First-principles data

When GaBP2 (space group R3m) (uniaxial [0001] strain of -0.5%) is calculated with DFT (PBEsol), the unit cell dimension a is 3.512 Å, the c-axis length is 17.50 Å, the mass density is 3.797 g/cm³, the avg. NN distance r_NN is 2.065 Å, the minimum first-shell coordination distance d_min of B is 1.951 Å and the maximum first-shell bond length around boron is 2.113 Å. When hafnium molybdenum oxide (HfMoO5) (space group Pm) (uniaxial [100] strain of +1.5%) is calculated with DFT (PBE), the unit cell dimension a is 4.023 Å, the lattice parameter b is 3.793 Å, the c-axis length is 6.523 Å, the mass density is 5.996 g/cm³, the avg. NN distance r_NN is 1.887 Å and the minimum first-shell coordination distance d_min of O is 1.779 Å. When ordered Cd0.5Zn0.5O (space group Cm) (biaxial ε_∥ = -3%, (001) plane) is calculated with DFT (PBE), the unit cell dimension a is 12.26 Å, the lattice parameter b is 3.341 Å, the c-axis length is 8.547 Å, the mass density is 6.138 g/cm³, the avg. NN distance r_NN is 2.056 Å and the minimum first-shell coordination distance d_min of Cd is 2.156 Å. We ran DFT (PBE) on ordered Mg0.25Zn0.75O (space group Pmm2) and found that its unit cell dimension a is 3.273 Å, its lattice parameter b is 6.529 Å, its c-axis length is 4.600 Å, its mass density is 4.805 g/cm³, its avg. NN distance r_NN is 1.993 Å and its minimum first-shell coordination distance d_min of Zn is 1.996 Å. When copper tin zinc oxide (CuSn2ZnO4) (space group Imm2) (3 GPa) is calculated with r2SCAN+rVV10, the unit cell dimension a is 5.340 Å, the lattice parameter b is 5.438 Å, the c-axis length is 8.350 Å, the mass density is 5.894 g/cm³, the avg. NN distance r_NN is 2.014 Å and the average Cu-site bond length (4 nearest neighbors) is 1.947 Å. When hafnium molybdenum nitride (HfMo5N6) (space group P-31m) is calculated with DFT (PBE), the unit cell dimension a is 5.011 Å, the c-axis length is 5.724 Å, the mass density is 9.903 g/cm³ and the avg. NN distance r_NN is 2.190 Å. We ran DFT (PBEsol) on thortveitite (Sc2Si2O7) (biaxial ε_∥ = -2%, (001) plane) and found that its unit cell dimension a is 6.357 Å, its lattice parameter b is 8.332 Å, its c-axis length is 4.786 Å, its mass density is 3.456 g/cm³, its avg. NN distance r_NN is 1.708 Å and its minimum first-shell coordination distance d_min of Sc is 2.054 Å. Experiment gives Sc2Si2O7 (C2/m) a = 6.503, b = 8.498, c = 4.682 Å (structure refinement, on the paper's own axes). Experiment gives unstrained Sc2Si2O7 (thortveitite, C2/m) a density of 3.3 g/cm³. When CrSeO5 (space group P4/n) is calculated with PBE+U, the unit cell dimension a is 6.564 Å and the c-axis length is 3.756 Å. When InGa2Al3N6 (space group Cm) is calculated with DFT (PBE), the unit cell dimension a is 16.83 Å, the lattice parameter b is 3.222 Å, the c-axis length is 5.238 Å, the mass density is 4.904 g/cm³, the avg. NN distance r_NN is 1.929 Å and the lattice angle β of the conventional cell is 90.21 deg. When rubidium tin oxide (Rb2SnO2) (space group P2_12_12_1) is calculated with DFT (PBE), the unit cell dimension a is 5.896 Å, the lattice parameter b is 7.647 Å, the c-axis length is 11.48 Å, the mass density is 4.128 g/cm³, the avg. NN distance r_NN is 2.379 Å and the minimum first-shell coordination distance d_min of Sn is 2.029 Å. In experiments on it, a = 5.761, b = 7.493, c = 11.167 Å (diffraction, on the paper's own axes). When ordered Hf0.5Ti0.5O2 (space group I-4m2) (uniaxial [001] strain of +3%) is calculated with DFT (PBEsol), the unit cell dimension a is 3.842 Å, the c-axis length is 10.33 Å, the mass density is 6.326 g/cm³, the avg. NN distance r_NN is 1.983 Å, the minimum first-shell coordination distance d_min of Ti is 1.967 Å and the maximum first-shell bond length around titanium is 1.994 Å. In the lab, unstrained Hf0.5Ti0.5O2 (Pbcn) shows a density of 7.21 g/cm³. When BiSbO3 (space group R-3) is calculated with DFT (r2SCAN), the unit cell dimension a is 6.377 Å, the c-axis length is 13.60 Å, the mass density is 7.879 g/cm³ and the avg. NN distance r_NN is 2.101 Å. When Hf6CN5 (space group P-3m1) is calculated with DFT (PBE), the unit cell dimension a is 3.222 Å, the c-axis length is 15.77 Å, the mass density is 13.50 g/cm³ and the avg. NN distance r_NN is 2.268 Å. When Ir2Co3 (space group Immm) (-2.25% biaxial strain in the (001) plane) is calculated with DFT (PBE), the unit cell dimension a is 2.588 Å, the lattice parameter b is 3.567 Å, the c-axis length is 13.19 Å, the mass density is 15.31 g/cm³, the avg. NN distance r_NN is 2.483 Å and the minimum first-shell coordination distance d_min of Co is 2.399 Å. We ran DFT (r2SCAN) on 10H-SiC (space group P3m1) (at 15 GPa) and found that its unit cell dimension a is 3.018 Å, its c-axis length is 24.68 Å, its mass density is 3.420 g/cm³, its avg. NN distance r_NN is 1.848 Å, its minimum first-shell coordination distance d_min of Si is 1.847 Å and its maximum first-shell bond length around silicon is 1.856 Å. When SiC (10H, P3m1) at ambient pressure is measured, a = 3.08, c = 25.18 Å. When SiC (4H, P63mc) at ambient pressure is measured, the density is 3.2 g/cm³. We ran DFT (PBEsol) on intermetallic HoOs2Sn2 (space group I4/mmm) (1 GPa) and found that its unit cell dimension a is 4.384 Å, its c-axis length is 10.88 Å, its mass density is 12.43 g/cm³, its avg. NN distance r_NN is 2.740 Å, its minimum first-shell coordination distance d_min of Sn is 2.578 Å and its maximum first-shell bond length around tin is 2.728 Å. We ran DFT (r2SCAN) on tantalum vanadium tungsten nitride (TaVWN3) (space group Amm2) (uniaxial [001] strain of -2.4%) and found that its unit cell dimension a is 2.819 Å, its lattice parameter b is 2.881 Å, its c-axis length is 14.45 Å, its mass density is 12.96 g/cm³, its avg. NN distance r_NN is 2.134 Å and its minimum first-shell coordination distance d_min of Ta is 2.137 Å. When lithium chromium oxide (LiCr3O8) (space group Pnnm) (uniaxial [001] strain of +1%) is calculated with DFT (r2SCAN) (remark: not the ground state), the unit cell dimension a is 6.194 Å, the lattice parameter b is 8.178 Å, the c-axis length is 5.502 Å, the mass density is 3.466 g/cm³, the avg. NN distance r_NN is 1.691 Å and the minimum first-shell coordination distance d_min of Cr is 1.572 Å. When RbCa4AsO3 (space group P-6m2) (uniaxial [0001] strain of +0.8%) is calculated with DFT (PBE), the unit cell dimension a is 7.424 Å, the c-axis length is 4.754 Å, the mass density is 2.699 g/cm³, the avg. NN distance r_NN is 2.400 Å, the minimum first-shell coordination distance d_min of O is 2.189 Å and the maximum first-shell bond length around oxygen is 2.240 Å. We ran DFT (PBE) on PtNiGeSi (space group P2_1/m) (biaxial ε_∥ = -2.25%, (100) plane) and found that its unit cell dimension a is 5.631 Å, its lattice parameter b is 3.472 Å, its c-axis length is 5.860 Å, its mass density is 10.28 g/cm³, its avg. NN distance r_NN is 2.352 Å and its minimum first-shell coordination distance d_min of Si is 2.281 Å. We ran DFT (PBEsol) on ordered Hf0.5Zr0.5S2 (space group I-4m2) (5 GPa) and found that its unit cell dimension a is 4.969 Å, its c-axis length is 10.09 Å, its mass density is 5.304 g/cm³, its avg. NN distance r_NN is 2.484 Å and its average Zr-site bond length (6 nearest neighbors) is 2.491 Å. We ran r2SCAN+rVV10 on ordered GeSb2Se0.5Te3.5 (space group Cm) (uniaxial [010] strain of -2.4%) and found that its unit cell dimension a is 28.25 Å, its lattice parameter b is 4.114 Å, its c-axis length is 7.334 Å, its mass density is 6.286 g/cm³, its avg. NN distance r_NN is 2.929 Å and its minimum first-shell coordination distance d_min of Te is 2.785 Å. We ran DFT (r2SCAN) on ordered TiSe0.5S0.5 (space group Imm2) and found that its unit cell dimension a is 3.345 Å, its lattice parameter b is 6.611 Å, its c-axis length is 5.797 Å, its mass density is 5.357 g/cm³ and its avg. NN distance r_NN is 2.526 Å. We ran DFT (PBEsol) on SnSi6C (space group Cm) and found that its unit cell dimension a is 12.26 Å, its lattice parameter b is 3.681 Å, its c-axis length is 6.594 Å, its mass density is 3.386 g/cm³, its avg. NN distance r_NN is 2.162 Å and its lattice angle β of the conventional cell is 99.70 deg. When titanium tungsten oxide (TiWO5) (space group I4mm) is calculated with DFT (r2SCAN), the unit cell dimension a is 5.127 Å, the c-axis length is 9.209 Å, the mass density is 4.276 g/cm³ and the avg. NN distance r_NN is 1.842 Å. We ran DFT (PBE) on intermetallic NdFe4Ni4Al4 (space group I4/mmm) and found that its unit cell dimension a is 8.466 Å and its c-axis length is 4.960 Å. When intermetallic BaAg5 (space group P6/mmm) (biaxial ε_∥ = +0.8%, (0001) plane) is calculated with DFT (PBEsol), the unit cell dimension a is 5.778 Å, the c-axis length is 4.525 Å, the mass density is 8.588 g/cm³, the avg. NN distance r_NN is 2.898 Å, the minimum first-shell coordination distance d_min of Ba is 3.336 Å and the maximum first-shell bond length around barium is 3.670 Å. Measurements on unstrained BaAg5 (D2d, P6/mmm) find a = 5.71, c = 4.64 Å. When Nb4WCN4 (space group P3m1) is calculated with DFT (PBEsol), the unit cell dimension a is 2.930 Å, the c-axis length is 14.24 Å, the mass density is 9.782 g/cm³ and the avg. NN distance r_NN is 2.186 Å. We ran DFT (r2SCAN) on RuIrO4 (space group Cmmm) (-0.75% biaxial strain in the (100) plane) and found that its unit cell dimension a is 6.376 Å, its lattice parameter b is 6.313 Å, its c-axis length is 3.124 Å, its mass density is 9.436 g/cm³, its avg. NN distance r_NN is 1.947 Å and its minimum first-shell coordination distance d_min of Ru is 1.943 Å. We ran DFT (r2SCAN) on Ga4Br7 (space group R-3m) (-0.75% biaxial strain in the (0001) plane) and found that its unit cell dimension a is 7.307 Å, its c-axis length is 45.04 Å, its mass density is 4.009 g/cm³, its avg. NN distance r_NN is 2.563 Å, its minimum first-shell coordination distance d_min of Br is 2.326 Å and its maximum first-shell bond length around bromine is 2.544 Å. We ran DFT (r2SCAN) on ordered Pd2Ge0.75Si0.25 (space group Pmm2) (16 GPa) and found that its unit cell dimension a is 4.220 Å, its lattice parameter b is 5.421 Å, its c-axis length is 7.170 Å, its mass density is 11.11 g/cm³, its avg. NN distance r_NN is 2.495 Å and its minimum first-shell coordination distance d_min of Pd is 2.372 Å. We ran DFT (r2SCAN) on intermetallic TaTiRu2Co2 (space group Imm2) and found that its unit cell dimension a is 4.768 Å, its lattice parameter b is 4.981 Å, its c-axis length is 6.918 Å, its mass density is 11.09 g/cm³, its avg. NN distance r_NN is 2.537 Å and its minimum first-shell coordination distance d_min of Ru is 2.429 Å.